Ga5Al3As8 (space group No. 115), Bi dopant on an As site (Bi_As) (next to 1 Al and 3 Ga), sublattice concentration 1/32
functional: DD-RSH-CAM
calculated widest band gap in the vicinity of the Fermi level: 1.722 eV
calculated E_gap (HOMO-LUMO): 1.722 eV

chalcopyrite CuBS2, Ti dopant on a Cu site (Ti_Cu), sublattice concentration 1/10
functional: HSE
calculated widest band gap in the vicinity of the Fermi level: 1.087 eV
calculated E_gap (HOMO-LUMO): 0.050 eV
total magnetization of the cell: 2.98 Bohr magnetons
largest on-site spin moment: 1.740 Bohr magnetons
observed: CuBS2 (I-42d): optical gap 3.61 eV (at an unstated temperature, by diffuse reflectance, on a powder)

MgZn4Te5 (space group I-4m2)
functional: HISS+SOC
calculated widest band gap in the vicinity of the Fermi level: 2.402 eV
calculated E_gap (HOMO-LUMO): 2.402 eV

Pb2GeBr6 (space group P-31m), Sb substituting for Pb, 1 in 6
functional: HSE
remark: doubtful: the cell's symmetry or starting geometry may have kept it from a lower structure
calculated widest band gap in the vicinity of the Fermi level: 1.754 eV
calculated E_gap (HOMO-LUMO): 0.723 eV
total magnetization of the cell: 1 Bohr magnetons
largest on-site spin moment: 0.505 Bohr magnetons